First-principles data

| Formula | Symmetry | Theory | Remark | Mean atomic volume [Å³/atom] | lab value |
|---|---|---|---|---|---|
| Rb$_{3}$NaAu$_{2}$Bi$_{2}$ intermetallic | Pm | GGA-PBEsol | - | 35.2 | - |
| Pt$_{3}$Al$_{4}$ intermetallic | C2/m | GGA-PBEsol | - | 15.4 | - |
| SrCo2Sb2 | I4/mmm | GGA-PBEsol | - | 20.4 | - |
| Cs2TlCl5 | I4mm | HSE | - | 38.6 | Cs2TlCl5 (Pnma): volume 32.49 Å³/atom (diffraction) |
| ScSbO$_{4}$ | P2$_{1}$/c | GGA-PBEsol | - | 11.9 | - |
| Au$_{4}$Ag$_{2}$Cd$_{3}$ intermetallic | C2/m | HSE | - | 18.8 | - |
| FeSc$_{2}$SiGe | Imm2 | r²SCAN | - | 16.4 | - |
| yttrium copper silicide YCuSi | P6$_{3}$/mmc | MACE-MPA-0 (machine-learned potential) | - | 18.7 | volume 18.49 Å³/atom (diffraction) |
| Al2InB3P3Sb3 | P31m | PET-OMAD-S (machine-learned potential) | - | 19.9 | - |
| HfNbCS | P$\bar{6}$m2 | r²SCAN | - | 14.3 | - |
| MnFe$_{2}$Co$_{3}$ intermetallic | Cmmm | r²SCAN | - | 11.6 | - |
| PrLiIn$_{5}$ intermetallic | P4/mmm | GGA-PBEsol | - | 23.7 | - |
| trilithium tantalate | I$\bar{4}$3m | r²SCAN | - | 9.3 | Li3TaO4 (C2/c): volume 9.39 Å³/atom (diffraction) |
| RhAg$_{8}$ intermetallic | I4/mmm | PET-OMAD-S (machine-learned potential) | - | 16.2 | - |
| Ir$_{3}$RhCo$_{4}$Al$_{8}$ intermetallic | P4/mmm | GGA-PBEsol | - | 12.4 | - |
| Hg3SSeTe | Imm2 | Stillinger-Weber (force field) | - | 28.8 | - |
| InAl2Ga3Se5S | Cm | rev-vdW-DF2 | - | 25.2 | - |
| Sc$_{3}$Ru$_{3}$Ge$_{2}$Si | P$\bar{6}$2m | r²SCAN | - | 15.8 | - |
| Zr2MoGe2 | P4/mbm | PET-OMat-S (machine-learned potential) | - | 18.0 | - |
| Ta$_{3}$VCr$_{2}$Co$_{2}$ intermetallic | I4mm | GGA-PBEsol | - | 13.5 | - |
| PdAu$_{4}$Ag$_{4}$ intermetallic | I4/mmm | GGA-PBEsol | - | 16.5 | - |
| Ag$_{4}$SbSe$_{4}$ | C2/m | GGA-PBEsol | - | 23.1 | - |
| Hg4SSeTe2 | P-4m2, tetragonal | r²SCAN | - | 31.6 | - |
| NbMoCo$_{5}$Pt intermetallic | P1 | r²SCAN | doubtful | 12.4 | - |